DFT-r2SCAN gives Zr₆MnBi₂ (P6̄2m) a magnetic moment of 0.36 μB/atom.

DFT-r2SCAN predicts that RbAuBr₄ (rubidium tetrabromoaurate) (P2₁/c) has a volume of 34.6 Å³/atom. When it is measured, the volume is 33.87 Å³/atom (diffraction).

DFT (LDA) predicts that a Ta_W center in W₂OF₈ (C2/m) (1/6 substitution) has a substitution energy of -3.67 eV.

DFT-HSE06 predicts that Li2SiS3 (Cmc21) has an electron effective mass of 0.55 m_e.

MS1 gives VNi₃ (Pmmn) a density of states within about 0.2 eV of the Fermi level of 0.775 states/eV per atom.

DFT-HSE06 predicts that Ca₂H₃F (Pmc2₁) has a density of 2.283 g/cm³, a mean distance to the nearest neighbour of 2.301 Å, a lattice constant a of 3.613 Å, a lattice constant b of 6.880 Å, a lattice constant c of 5.981 Å and a mean distance from F to its 3 nearest neighbours of 2.298 Å.

DFT-PBEsol gives an Ir_Co center (site 1 of 3) in Rh₂Co₅ (R3̄m) (with 20% iridium) a density of states within about 0.4 eV of the Fermi level of 1.276 states/eV per atom, a spin polarisation near the Fermi level of -25.69 %, a net spin moment of the cell of 7.373 μB and a largest spin moment on one atom of 1.811 μB.

DFT-HSE06 predicts that a (100)-oriented surface of BaSO₄ (barium sulfate) (Pnma) (film 8.8 angstroms in thickness) has an electron affinity of 0.85 eV.

r2SCAN+SOC predicts that a neutral Ga-on-Ag antisite in AgZn2GaO4 (I-42m) (32-atom cell) has a computed gap between filled and empty levels of 0.000 eV.

vdW-DF2 gives a freestanding sheet of NbSn₂PtS₈ (P2/m) (2L) (remark: doubtful) a work function of 6.09 eV.

AM05 predicts that a V_Y⁰ center in Y₃NiAl₃Ge₂ (P31m) (27-atom supercell, elemental reference states) (remark: doubtful: it includes the strain energy of another functional's geometry) has a formation energy of 3.37 eV.

DFT (LDA) gives Co2Al2Ge (P-3m1) a density of states within about 0.4 eV of the Fermi level of 0.618 states/eV per atom.

DFT-HSE06 gives a Sb_Ge⁰ center in Ti₅Ge₂Sb (I4/mcm) (32-atom simulation cell) a density of states within about 0.4 eV of the Fermi level of 0.637 states/eV per atom.

DFT-PBEsol gives HfPd₂ (I4/mmm) (remark: doubtful: it relaxed to a cell whose proportions differ from the given one's by over 8%) a density of states within about 0.4 eV of the Fermi level of 0.562 states/eV per atom.

DFT-r2SCAN predicts that a (101̄0)-oriented surface of Rb₂CdSnCl₆ (R3̄) (film 8.7 angstroms in thickness) has a mean distance to the nearest neighbour of 2.660 Å, a distance between the film's outermost nuclei of 8.355 Å and a shortest distance between two atoms of 2.419 Å.

PET-OMat-S (machine-learned potential) gives Mg₄In₂AsPN₈ (Pm) a bulk modulus of 133 GPa.

HSE06+D3 predicts that a sheet of ZrGeSSe3 (Cmc21) (1 layer) has a mean distance to the nearest neighbour of 2.396 Å, a height between the outermost atoms of 7.015 Å, a lattice constant a of 3.680 Å and a lattice constant b of 10.37 Å.

DFT-PBEsol predicts that a (101̄0)-oriented surface of Ti₂AlN MAX phase (film 5.1 angstroms in thickness) has a density of states within about 0.2 eV of the Fermi level of 0.832 states/eV per atom.

SG4 predicts that an In_Al center (site 1 of 3) in Ni₄AuAl₃ (P4/mmm) (1/12 substitution) has a density of states within about 0.4 eV of the Fermi level of 0.489 states/eV per atom.

r2SCAN+rVV10 gives a (100)-oriented surface of YTaO₄ (yttrium tantalate) (Pmn2₁) (film 5.3 angstroms in thickness) a surface energy of 1.36 J/m2.

DFT-HSE06 predicts that a (010)-oriented surface of La₂YIn₃Te₆ (C2/m) (film 13.3 angstroms in thickness) has a surface energy of 0.46 J/m2.

DFT-r2SCAN gives the (100) surface of Ag2B2SSe3 (C2) (4.5 Å film) a computed smallest direct gap of 1.327 eV.

r2SCAN+SOC gives PtPd₃P (C2/m) a computed band gap of 0.00 eV.

TM predicts that a V_Ni⁰ center in La₂RhNiB₂N₂ (P4̄m2) (32-atom simulation cell) has a density of states within about 0.4 eV of the Fermi level of 0.339 states/eV per atom.

DFT-r2SCAN predicts that a Cl_O center (next to 2 Nb) in K₃Nb₂BiO₉ (P3̄m1) (1/18 substitution) (remark: doubtful: a missing or small moment may come from starting with too little spin, or none) has a computed gap between filled and empty levels of 0.000 eV.

DFT-r2SCAN gives a V_P⁰ center (site 3 of 4) in Al₅P₄Sb (Cm) (50-atom supercell, elemental reference states) a formation energy of 4.50 eV.

DFT-PBEsol predicts that TiNb₂Ru₄Al (R3̄m) has a density of states within about 0.4 eV of the Fermi level of 0.543 states/eV per atom.

DFT-PBEsol gives W₂Ru₃Ir₃ (P6̄m2) a density of states within about 0.4 eV of the Fermi level of 0.575 states/eV per atom.

DFT-r2SCAN predicts that a (001)-oriented surface of Sc₂TiNbGe₂ (P4̄m2) (film 14.6 angstroms in thickness) has a density of states within about 0.2 eV of the Fermi level of 0.583 states/eV per atom.

SevenNet-l3i5 (machine-learned potential) gives the (001) surface of Y2HfP3 (I4/mmm) (16.3 Å film) a surface energy of 0.75 J/m2.

DFT-PBEsol predicts that Sr₂SnO₄ (strontium orthostannate) (Fddd) has a bulk modulus of 77 GPa. When Sr2SnO4 (I4/mmm) is measured, the bulk modulus is 122 GPa (powder, synchrotron XRD in a diamond anvil cell).

WC gives the (110) surface of Ni2AuCu (P4mm) (7.7 Å film) a density of states within about 0.2 eV of the Fermi level of 1.241 states/eV per atom, a spin polarisation near the Fermi level of -68.20 % and a largest spin moment on one atom of 0.631 μB.